{"formula": "Sn3N4", "sg": "I-43d", "xc": "HSE06@PBE", "theoretical band-gap energy [eV]": 0.78, "experimental value": "Sn3N4 (Fd-3m): band gap = 1.6 eV (powder, soft X-ray absorption and emission spectroscopy)"}
{"formula": "BiSbAs₂O₁₀", "sg": "No. 2", "case": "+2% biaxial strain in the (100) plane", "xc": "HSE06@PBE", "theoretical band-gap energy [eV]": 2.16}
{"formula": "Sn₂TiS₃Se₃", "sg": "No. 156", "case": "+0.8% biaxial strain in the (0001) plane", "xc": "LDA", "remark": "doubtful: the gap is so narrow that the bands may be crossed or inverted", "theoretical band-gap energy [eV]": 0.13}
{"formula": "ordered Mg₀.₅Zn₀.₅S₀.₅Se₀.₅", "sg": "No. 25", "xc": "PBE", "theoretical band-gap energy [eV]": 1.97}
{"formula": "cesium magnesium chloride (CsMgCl₃)", "sg": "No. 166", "xc": "HSE06", "theoretical band-gap energy [eV]": 6.55, "experimental value": "CsMgCl3 (P63/mmc): band gap = 8.5 eV"}
{"formula": "defect chalcopyrite cadmium gallium selenide", "xc": "PW91", "theoretical band-gap energy [eV]": 1.32, "experimental value": "band gap = 2.43 eV"}
{"formula": "tin (Sn)", "sg": "No. 74", "xc": "PBE+SOC", "theoretical band-gap energy [eV]": 0.00, "experimental value": "Sn (α, Fd-3m): band gap = 0.0 eV (0 K)"}
{"formula": "ordered Sc₀.₅Al₀.₅N", "sg": "No. 33", "xc": "optB86b-vdW", "theoretical band-gap energy [eV]": 3.03}
{"formula": "SnPbBi₂O₆", "sg": "No. 25", "xc": "SCAN", "theoretical band-gap energy [eV]": 1.01}
{"formula": "PtZrSe₄", "case": "two-dimensional structure", "xc": "HSEsol", "theoretical band-gap energy [eV]": 1.48}
{"formula": "MgZnO2", "sg": "P3m1", "case": "+2.4% biaxial strain in the (0001) plane, other dimensions held", "xc": "HSE06@PBE", "theoretical band-gap energy [eV]": 3.31, "experimental value": "Mg0.5Zn0.5O (alloy): band gap = 4.5 eV (film)"}
{"formula": "Pd₅Pt₃", "sg": "No. 35", "case": "+2% biaxial strain in the (001) plane", "xc": "PBEsol", "theoretical band-gap energy [eV]": 0.00}
{"formula": "SnInAg", "sg": "No. 8", "case": "-1% biaxial strain in the (010) plane", "xc": "revPBE", "theoretical band-gap energy [eV]": 0.00}
{"formula": "ordered SnSe₀.₅Te₀.₅", "case": "two-dimensional structure", "xc": "MS2", "theoretical band-gap energy [eV]": 0.38}
{"formula": "silica (SiO₂)", "sg": "No. 46", "xc": "r2SCAN", "theoretical band-gap energy [eV]": 6.34, "experimental value": "SiO2 (quartz, P3121): band gap = 9.0 eV (approximate)"}
{"formula": "Ge5Si7", "sg": "P3m1", "case": "-1.5% biaxial strain in the (10-10) plane, other dimensions held", "xc": "HSE06", "theoretical band-gap energy [eV]": 0.56}
{"formula": "ε-indium monoselenide", "xc": "PBE+D3(BJ)", "theoretical band-gap energy [eV]": 0.28, "experimental value": "band gap = 1.31 eV (4 K, near-band-edge photoluminescence peak)"}
{"formula": "W2MoO9", "sg": "P4/mmm", "case": "at 4 GPa", "xc": "PBEsol", "theoretical band-gap energy [eV]": 0.00}
{"formula": "Cd₂PbS₃", "sg": "No. 9", "xc": "RPBE", "theoretical band-gap energy [eV]": 1.97}
{"formula": "ordered TiS₁.₇₅Te₀.₂₅", "sg": "No. 6", "case": "+2% biaxial strain in the (001) plane", "xc": "PBE+D3(BJ)", "theoretical band-gap energy [eV]": 0.00}
{"formula": "AgRbF₃", "sg": "No. 221", "case": "started as Pm-3m", "xc": "r2SCAN", "theoretical band-gap energy [eV]": 0.00}
{"formula": "ordered Mg₀.₂₅Cd₀.₅Zn₀.₂₅S", "sg": "No. 47", "xc": "HSE06", "theoretical band-gap energy [eV]": 1.26}
{"formula": "GaAl6P7", "sg": "Cm", "case": "-3% biaxial strain in the (010) plane", "xc": "WC", "theoretical band-gap energy [eV]": 0.96}
{"formula": "cubic BTO", "sg": "No. 221", "xc": "PBE+U", "theoretical band-gap energy [eV]": 2.07, "experimental value": "band gap = 3.41 eV (thermal gap from high-temperature equilibrium conductivity (above 600 C), conductivity minimum vs PO2)"}